Computed values

Crystal; Symmetry; Case; Theory; Remark; Result; lab value
Cd₂MgPb; P6₃/mmc, hexagonal; -; PBE; doubtful: the k-mesh, or the interpolation on it, may be too coarse; DOS near EF (about ±0.2 eV) 0.325 states/eV per atom; -
GaSe; -; 2D sheet; PBE+SOC; -; electron affinity 4.00 eV; -
Sn₂CGe; Pmm2, orthorhombic; -; PBEsol; -; computed energy gap 0.00 eV; -
ZrGeSi₂O₈; C2/m, monoclinic; pressure: 4 GPa; PBEsol; -; effective mass of electrons 0.89 m_e; -
hexagonal diamond Si; P6₃/mmc, hexagonal; -; GW (G0W0@PBE); -; computed energy gap 0.93 eV; band gap = 1.2 eV (4-layer polytype, optical transmission)
HfS₂; P6₃mc, hexagonal; -; WC; -; computed Eg^dir 1.785 eV; -
ScHS₂; Cmc2₁, orthorhombic; -; PET-OMat-S+D3(BJ) (machine-learned potential); -; formation energy -1.34 eV/atom; -
ordered GeS₀.₅Se₀.₅; -; 2D sheet, uniaxial ε = +1% along the shortest lattice translation; HSE06; -; computed energy gap 1.50 eV; -
BaAl₄; I4/mmm, tetragonal; (100) plane strained biaxially by -4.5%; PBE; -; "cell parameter along the c axis 10.82 Å; volumetric mass density 3.635 g/cm³; mean distance to the closest neighbouring atom 2.777 Å; shortest Ba–neighbor distance in the first coordination shell 3.438 Å; longest Ba–neighbour distance in the first coordination sphere 3.633 Å; out-of-plane strain normal to (100) 3.409 %"; "unstrained BaAl4 (I4/mmm): density = 3.54 g/cm³ (X-ray density); unstrained BaAl4 (body-centred tetragonal, I4/mmm): a = 4.54, c = 11.16 Å"
Ba₂Co₂OS₂F₂; I4/mmm, tetragonal; -; PBEsol; -; "volumetric mass density 5.618 g/cm³; mean distance to the closest neighbouring atom 2.381 Å; lattice constant a 4.002 Å; average nearest-neighbor distance at the 2-coordinate Co site 2.001 Å"; -
BeSrF₄; Pmmn, orthorhombic; -; LDA; doubtful: it includes the strain energy of another functional's geometry; formation energy -3.76 eV/atom; -
LiAg₂Ga; Fm3̄m, cubic; -; RPBE; -; "DOS near EF (about ±0.2 eV) 0.267 states/eV per atom; average Fermi velocity 12.31 10⁵ m/s"; -